lithium metagermanate in #36 by BEEF-vdW -> bulk modulus 70 GPa
CaTi2O4-type magnesium chromite by SCAN -> bulk modulus 208 GPa [measured: bulk modulus = 185.4 GPa (with its pressure derivative fixed at 4, by x-ray diffraction under pressure)]
Mo2BC in Cmcm by revPBE -> bulk modulus 309 GPa
GdAlO3 perovskite in Pnma by DFT (LDA) -> bulk modulus 211 GPa [measured: bulk modulus = 203 GPa]
manganese(II) metasilicate clinopyroxene by PBE, Reuss's bound, as under hydrostatic pressure -> bulk modulus 34 GPa [measured: bulk modulus = 102 GPa (clinopyroxene P21/c)]
perovskite potassium trifluoronickelate by DFT-HSE06 -> bulk modulus 82 GPa [measured: bulk modulus = 85.1 GPa (adiabatic)]
LiLuF4 in I41/a by PBE+D3 -> bulk modulus 87 GPa [measured: bulk modulus = 85 GPa (tetragonal I4_1/a, Birch-Murnaghan fit to experimental P-V data)]
samarium monoaluminate in #62 by BEEF-vdW -> bulk modulus 178 GPa [measured: bulk modulus = 198 GPa (orthorhombic perovskite, Brillouin scattering)]
CoP3 in Im-3 by PBEsol, Reuss's bound at 300 K, on the crystal relaxed again in that -> bulk modulus 162 GPa [measured: bulk modulus = 152 GPa (skutterudite)]
zircon-type gadolinium orthovanadate by HSEsol -> bulk modulus 141 GPa [measured: bulk modulus = 114.6 GPa (powder, ultrasonic measurements)]
B2 TiFe by MS2 -> bulk modulus 205 GPa
chalcopyrite copper gallium ditelluride by OFR2 -> bulk modulus 58 GPa [measured: bulk modulus = 44 GPa (chalcopyrite)]
hexagonal vanadium diboride by HSE06+D3 -> bulk modulus 336 GPa [measured: bulk modulus = 322 GPa]
filled skutterudite LaFe₄Sb₁₂ by BEEF-vdW -> bulk modulus 78 GPa [measured: bulk modulus = 89 GPa (skutterudite, 298 K, 99% dense)]
alpha-tungsten monocarbide by DFT-PBE -> bulk modulus 386 GPa [measured: bulk modulus = 384 GPa (WC type)]
NaI in Fm-3m by rev-vdW-DF2 -> bulk modulus 17 GPa [measured: bulk modulus = 15.1 GPa (rocksalt, 293 K)]
cubanite (CuFe₂S₃) in #62 by DFT-PBEsol (remark: it relaxed far from the starting structure) -> bulk modulus 65 GPa [measured: bulk modulus = 64 GPa (orthorhombic cubanite, powder, 300 K, XRD volume compression)]
L12 scandium trialuminide in #221 by BLYP -> bulk modulus 75 GPa [measured: bulk modulus = 91.5 GPa (L12 ordered cubic, 298 K)]
bismuth silicon oxide in #197 by rVV10 -> bulk modulus 62 GPa [measured: bulk modulus = 63 GPa (powder, synchrotron X-ray diffraction under pressure)]
BeTe in F-43m by rVV10 -> bulk modulus 56 GPa [measured: bulk modulus = 66.8 GPa (zinc blende (B3), powder, 300 K)]
stibnite Sb2S3 in Pnma by AM05 -> bulk modulus 20 GPa [measured: bulk modulus = 27.2 GPa (300 K, synchrotron powder XRD)]
rock salt baria by MS2 -> bulk modulus 75 GPa [measured: bulk modulus = 69 GPa (NaCl type, mean cation polyhedral modulus, equals crystal's by symmetry)]
hexagonal chromium(I) hydride by DFT-HSE06 -> bulk modulus 96 GPa [measured: bulk modulus = 248 GPa (298 K, DAC XRD compression)]
NaMgF3 in Pnma by PET-MAD, Reuss's bound at 300 K, on a structure that the potential relaxed and DFT didn't -> bulk modulus 72 GPa [measured: bulk modulus = 75.6 GPa (single crystal, Brillouin scattering)]